Simulation summary

## Zn2SSe (Ima2)
optB88-vdW results
cell volume per atom: 21.5 Å3/atom

## Be₂Mn (#194), biaxial ε∥ = +1.6%, (0001) plane
PBE results
cell volume per atom: 8.6 Å3/atom

## Ru₃Ir (#25)
PBEsol results
cell volume per atom: 13.5 Å3/atom

## NbMoSe2Te2 (P3m1)
PBE+D3(BJ) results
cell volume per atom: 22.7 Å3/atom

## MgCu₂O₃ (#59), biaxial ε∥ = +1.5%, (001) plane
CHGNet 0.3.0 (machine-learned potential) results
cell volume per atom: 10.5 Å3/atom
measured: unstrained MgCu2O3 (Pmmn): volume 9.94 Å³/atom (diffraction)

## WVS₂Se₂ (#187), +1% uniaxial strain parallel to [1-100]
PBE+D3(BJ) results
cell volume per atom: 18.2 Å3/atom

## half-Heusler YPdBi
PET-MAD-S 1.6 (machine-learned potential) results
cell volume per atom: 24.9 Å3/atom

## Ba₂TiNbO₆ (#123)
MACE-MPA-0 (machine-learned potential) results
cell volume per atom: 13.8 Å3/atom

## Al₈P₇As (#146)
PBE results
cell volume per atom: 19.4 Å3/atom

## TaNiSi₂ (#139)
PBEsol results
cell volume per atom: 13.3 Å3/atom

## W₂NbS₄Se₂ (#8)
PBE+D3(BJ) results
cell volume per atom: 18.5 Å3/atom

## Ga₄P₃Sb (#38)
PBEsol results
cell volume per atom: 22.5 Å3/atom

## EuTa₂O₆ (#123), biaxial ε∥ = -2.4%, (001) plane
PBE results
cell volume per atom: 13.5 Å3/atom
measured: unstrained EuTa2O6 (Pmmm): volume 13.02 Å³/atom (diffraction)

## half-Heusler TiCoSb (F-43m), at 6 GPa
rev-vdW-DF2 results
cell volume per atom: 16.5 Å3/atom

## TiGe₂ (#139)
PBEsol results
cell volume per atom: 15.7 Å3/atom
measured: TiGe2 (Fddd): volume 15.97 Å³/atom (diffraction)

## hexagonal close-packed Zn
PBEsol results
cell volume per atom: 14.2 Å3/atom
measured: volume 15.21 Å³/atom (diffraction)

## ZrSiN₂ (#123)
MACE-MPA-0 (machine-learned potential) results
cell volume per atom: 11.3 Å3/atom

## Ba₂LaNbO₆ (#12), -1.5% uniaxial strain parallel to [001]
vdW-DF-cx results
cell volume per atom: 16.0 Å3/atom
measured: unstrained Ba2LaNbO6 (C2/m): volume 16.10 Å³/atom (diffraction)

## PdNi (#166), biaxial ε∥ = +1.5%, (0001) plane
MEAM (force field) results
cell volume per atom: 13.4 Å3/atom

## Pb₆CdSe₇ (#166)
PBEsol results
cell volume per atom: 27.4 Å3/atom

## NaCl-type ZrAs
WC results
cell volume per atom: 19.9 Å3/atom
measured: ZrAs (P63/mmc): volume 20.16 Å³/atom (diffraction)

## B2 NiSi (Pm-3m)
LDA results
cell volume per atom: 10.8 Å3/atom
measured: NiSi (Pnma): volume 12.10 Å³/atom (diffraction)

## Ta₃MnS₆ (#193)
MACE-MPA-0 (machine-learned potential) results
cell volume per atom: 17.9 Å3/atom

## Sb₂S₃ (#12)
rev-vdW-DF2 results
cell volume per atom: 24.7 Å3/atom
measured: Sb2S3 (Pnma): volume 24.38 Å³/atom (293 K, diffraction)

## In₂GaPAs₂ (#8), +0.5% uniaxial strain parallel to [001]
MACE-MPA-0 (machine-learned potential) results
cell volume per atom: 26.7 Å3/atom

## CuVS2 (P-3m1)
PBE results
remark: not the ground state
cell volume per atom: 15.2 Å3/atom

## CoPd₂NiGe₄ (#6), biaxial ε∥ = +1%, (001) plane
MACE-MPA-0 (machine-learned potential) results
cell volume per atom: 15.1 Å3/atom

## Ge2SSe (Pm), +2% biaxial strain in the (001) plane
r2SCAN+rVV10 results
cell volume per atom: 23.2 Å3/atom

## Ga₄PAsSb₂ (#1), +2.25% uniaxial strain parallel to [100]
PET-OMat-S (machine-learned potential) results
cell volume per atom: 26.3 Å3/atom

## Ga3NPAs (Cm), -0.5% biaxial strain in the (001) plane
PET-MAD-S 1.6 (machine-learned potential) results
cell volume per atom: 17.5 Å3/atom

## TiVO₄ (#7)
PET-OMat-S (machine-learned potential) results
cell volume per atom: 10.5 Å3/atom

## ZrSnSe₄ (#164), biaxial ε∥ = -2.4%, (0001) plane
PBE+D3(BJ) results
cell volume per atom: 24.1 Å3/atom